First-principles data

Within HSE12, a (110)-oriented surface of V$_{2}$WFe [No. 225] (4.2 Å thin film) is found to have a density of states within about 0.2 eV of the Fermi energy of 0.686 states/eV per atom. A (0001)-oriented surface of Zr$_{2}$CuZn$_{6}$ [No. 164] (11.0 Å thin film) was studied in DFT-HSE06, where its density of states within about 0.2 eV of the Fermi energy equals 0.655 states/eV per atom. The (10-10) surface of CoSn [P63/mmc] (13.3 Å film) was studied in v2-sregTM, where its density of states within about 0.2 eV of the Fermi energy equals 0.949 states/eV per atom. A film, in (001) orientation, of Hf$_{2}$Pd$_{2}$Au (ca. 10 Å thick, in the ordered crystal's own setting, outermost Au sites occupied by Ni) was studied in DFT-r2SCAN, where its density of states within about 0.2 eV of the Fermi energy equals 0.601 states/eV per atom. The (11-20) surface of HfZrTi2N4 [R-3m] (6.2 Å film) was studied in DFT-PBEsol, where its density of states within about 0.2 eV of the Fermi energy equals 0.511 states/eV per atom. Within HSEsol, a (10-10)-oriented surface of Y$_{4}$Zn$_{3}$Al [No. 166] (7.2 Å thin film) is found to have a density of states within about 0.2 eV of the Fermi energy of 0.740 states/eV per atom. Within r2SCAN+SOC, a (010)-oriented surface of IrTe$_{5}$ [No. 12] (8.1 Å thin film) is found to have a density of states within about 0.2 eV of the Fermi energy of 0.579 states/eV per atom. A (100)-oriented surface of CaFeNiSi$_{2}$ [No. 119] (9.7 Å thin film) was studied in DFT-HSE06, where its density of states within about 0.2 eV of the Fermi energy equals 0.274 states/eV per atom, its near-E$_{F}$ spin polarization equals 49.28 % and its maximum site-projected spin moment equals 2.884 μB. The (110) surface of AuAgSb [F-43m] (13.6 Å film) was studied in optB88-vdW, where its density of states within about 0.2 eV of the Fermi energy equals 0.396 states/eV per atom. Within DFT-HSE06, MgCe [No. 221] is found to have a density of states within about 0.2 eV of the Fermi energy of 1.969 states/eV per atom. Within HSE12s+SOC, a (11-20)-oriented surface of TaNbC$_{2}$ [No. 160] (4.6 Å thin film) is found to have a density of states within about 0.2 eV of the Fermi energy of 0.398 states/eV per atom. Within DFT-PBEsol, a (101)-oriented surface of Y$_{8}$InSe$_{4}$ [No. 87] (3.8 Å thin film) is found to have a density of states within about 0.2 eV of the Fermi energy of 1.513 states/eV per atom. A (110)-oriented surface of Sc$_{3}$NiZn$_{2}$ [No. 123] (9.1 Å thin film) was studied in SG4, where its density of states within about 0.2 eV of the Fermi energy equals 0.895 states/eV per atom. Within DFT (LDA), a (001)-oriented surface of ZrIr$_{4}$Sn$_{6}$ [No. 121] (14.4 Å thin film) is found to have a density of states within about 0.2 eV of the Fermi energy of 0.500 states/eV per atom. A (010)-oriented surface of SrRhZn [No. 62] (9.0 Å thin film) was studied in DFT-PBEsol, where its density of states within about 0.2 eV of the Fermi energy equals 0.419 states/eV per atom. Within DFT-HSE06, a (100)-oriented surface of Fe$_{2}$AlB$_{2}$ [No. 127] (8.3 Å thin film) is found to have a density of states within about 0.2 eV of the Fermi energy of 0.232 states/eV per atom, a near-E$_{F}$ spin polarization of -1.77 % and a maximum site-projected spin moment of 2.215 μB. The (110) surface of TaIr8 [I4/mmm] (11.6 Å film) was studied in DFT-r2SCAN, where its density of states within about 0.2 eV of the Fermi energy equals 1.100 states/eV per atom. A (100)-oriented surface of Ni$_{2}$AgSn [No. 40] (4.4 Å thin film) was studied in DFT (LDA), where its density of states within about 0.2 eV of the Fermi energy equals 0.740 states/eV per atom. tetragonal Ir2DySi2 [I4/mmm] was studied in r2SCAN+SOC, where its density of states within about 0.2 eV of the Fermi energy equals 0.482 states/eV per atom, its maximum site-projected spin moment equals 4.560 μB and its magnitude of the largest atomic orbital magnetic moment equals 0.811 μB. As measured, Ir2DySi2 (I4/mmm) has an ordered moment of 10 μB (for Dy, neutron diffraction and Mössbauer study). The (11-20) surface of Ag2Cu4Al [R3m] (6.8 Å film) was studied in r2SCAN+D3(BJ)-ATM (remark: doubtful), where its density of states within about 0.2 eV of the Fermi energy equals 0.185 states/eV per atom. TiTa2Mo [Immm] was studied in DFT (LDA), where its density of states within about 0.2 eV of the Fermi energy equals 1.147 states/eV per atom and its ⟨v$_{F}$⟩ equals 3.943 10⁵ m/s. A (11-20)-oriented surface of Rh$_{3}$Cu [No. 187] (4.0 Å thin film) was studied in DFT-HSE06, where its density of states within about 0.2 eV of the Fermi energy equals 0.603 states/eV per atom. Within DFT-PBEsol, the (110) surface of MgSc2Zn [P4/mmm] (7.0 Å film) is found to have a density of states within about 0.2 eV of the Fermi energy of 1.179 states/eV per atom. Within DFT-HSE06, a (001)-oriented surface of Rh$_{6}$Zn$_{5}$B [No. 71] (12.2 Å thin film) is found to have a density of states within about 0.2 eV of the Fermi energy of 0.348 states/eV per atom.